Computed values

monoclinic Fe3PtNi4 [No. 12], -3% biaxial strain parallel to (010)
functional: EAM (force field)
volume: 11.1 Å³ per atom

tetragonal ZrTiMoCo [No. 99]
functional: PET-OMat-S (machine-learned potential)
volume: 16.0 Å³ per atom

trigonal Cs2YScO4 [No. 164]
functional: HSE06 hybrid DFT
volume: 17.2 Å³ per atom

CrIn12 [Im-3]
functional: DFT (PBEsol)
remark: not the ground state
volume: 24.1 Å³ per atom

rhombohedral InGa6N7 [No. 146]
functional: HSE06 hybrid DFT
volume: 11.9 Å³ per atom

Ta3VC4 [Pm-3m]
functional: TM
volume: 10.6 Å³ per atom

AgAuCl4 [C2/m], +1.5% uniaxial strain along [001]
functional: HSE06+D3
volume: 28.0 Å³ per atom
expt.: unstrained AgAuCl4 (C2/c): volume = 24.88 Å³/atom (diffraction)

trigonal BaMoPO6 [No. 149]
functional: r2SCAN meta-GGA
volume: 13.7 Å³ per atom